Computed values

BN (P-6m2), +1.5% biaxial strain in the (0001) plane by GFN1-xTB (tight binding) -> average volume per atom 9.5 A^3/atom; vs experiment: unstrained BN (F-43m): volume = 5.91 Å³/atom (diffraction)
Ta2WCu (P4/mmm) by DFT-PBEsol -> θ$_D$ from elastic constants 281.8 K
thallium scandium selenide TlScSe$_2$ (I4/mcm) by DFT (r2SCAN) -> mass per unit volume 5.845 g/cm^3, mean NN distance 2.816 Å, lattice parameter a 8.142 Å, cell length c 6.982 Å, ⟨d⟩ from the Sc site to its 4 NNs 2.590 Å
tungsten molybdenum nitride WMoN (R3m) by DFT-PBEsol -> average volume per atom 11.8 A^3/atom
hafnium niobium nitride HfNb$_2$N$_3$ (I4/mmm), on the lattice of HfZr2N3 by DFT-PBE -> density of states within about 0.2 eV of the Fermi energy 0.416 states/eV per atom
mercury beryllium sulfide HgBeS$_2$ (R3m) by GLLB-SC -> theoretical band gap 1.92 eV
Nb (Im-3m) by DFT (LDA) -> average volume per atom 17.0 A^3/atom; vs experiment: volume = 18.07 Å³/atom (diffraction)
gallium arsenide GaAs, at 1 GPa by PET-OMAD-S (machine-learned potential) -> κ$_l$,avg (300 K) 33.10 W/(m K), mean phonon thermal conductivity κ$_{ph}$ at room temperature, excluding phonon-isotope scattering 33.71 W/(m K); vs experiment: GaAs (zincblende, F-43m) at ambient pressure: thermal conductivity = 0.44 W/(cm K) (300 K)
Pd (Fm-3m) by PET-OMAD-S (machine-learned potential) -> G$_{Hill}$ 32.33 GPa, aggregate Young's modulus Y (VRH) 92.17 GPa, second-order elastic constant C$_{11}$ 219.8 GPa, second-order elastic constant C$_{12}$ 198.9 GPa, second-order elastic constant C$_{44}$ 65.59 GPa, Poisson's ratio (Voigt–Reuss–Hill average) 0.425; vs experiment: shear modulus = 50 GPa, Young's modulus = 115 GPa (fcc, 293 K, static), C11 = 221 GPa (fcc, single crystal), C12 = 175.2 GPa (280 K), C44 = 71.7 GPa (at room temperature, on a single crystal), Poisson's ratio = 0.39 (fcc, 298 K, annealed)
niobium vanadium iron antimonide NbVFe$_2$Sb$_2$ (P-4m2) by DFT-PBEsol -> v$_t$ (polycrystal) 2.883 km s⁻¹, θ$_D$ from elastic constants 379.0 K
rock-salt SnSb (Fm-3m) by DFT-PBEsol -> average volume per atom 28.2 A^3/atom; vs experiment: volume = 28.79 Å³/atom (diffraction)
NaHF2 (I4/mcm) by PET-OMAD-S (machine-learned potential) -> B$_0$ 37 GPa
strontium zinc nitride Sr$_2$ZnN$_2$ (I4/mmm), +2.25% biaxial strain in the (001) plane by vdW-DF-C09 -> average electron effective mass 0.32 mₑ
molybdenum vanadium carbide MoVC$_2$ (R-3m) by DFT-PBE -> average volume per atom 9.7 A^3/atom
intermetallic AuInSn (P4/nmm) by SevenNet-0 (machine-learned potential) -> second-order elastic constant C$_{44}$ 3.62 GPa, Poisson's ratio (Voigt–Reuss–Hill average) 0.443, longitudinal acoustic velocity (polycrystalline average) 2.451 km s⁻¹, v$_t$ (polycrystal) 0.782 km s⁻¹, θ$_D$ from elastic constants 89.91 K
strontium bismuth oxide SrBi$_2$O$_6$ (P-31m), on the lattice of SrSb2O6 by PET-OMat-S (machine-learned potential) (remark: without LO-TO splitting) -> highest optical phonon frequency at Γ 613 1/cm